DFT results

Formula	Symmetry	Case	Theory	Calculated band gap [eV]	expt.
RuNi2Ge4	#166	-	r2SCAN+rVV10	0.00	-
Ga5P2As3	C2	-	M06-SX	2.07	GaAs0.6P0.4 (alloy, F-43m): band gap = 1.91 eV (300 K)
PdAuCuIn	Pmmm	-	HSEsol+SOC	0.00	-
FeN2	#58	-	PBEsol+DMFT	0.00	-
Pb2Sn2HgSe5	#8	-	r2SCANh	1.02	-
Ca3Al2GaSi2NbO14	#5	-	GGA-PBEsol	3.87	-
r-BN	#160	+2% uniaxial strain along [11-20]	HSE06	5.26	unstrained BN (3-layer polytype, R3m): optical gap = 5.95 eV (8 K, micro-photoluminescence)
Mg3Pt2Au	#123	+0.75% biaxial strain in the (110) plane	GGA-PBEsol	0.00	-
NaAlSnTe3Se	P1	-	r²SCAN	1.62	-
WP4	#12	-	GGA-PBEsol	0.00	-
Sc4Sb3Se	#65	-	rev-vdW-DF2	0.00	-
CdYSn2	P4/mmm	-	HSE06	0.00	-
ScOBr	#74	-	LDA	3.28	-
KPtO6I	#149	-	r2SCAN+D3(BJ)-ATM	2.62	-
YInSe2	#160	-	GGA-PBEsol	0.22	-
2H-WS2	#194	+2.25% uniaxial strain along [11-20]	rev-vdW-DF2	0.94	unstrained WS2 (2H, P63/mmc): band gap = 1.4 eV (bulk, indirect)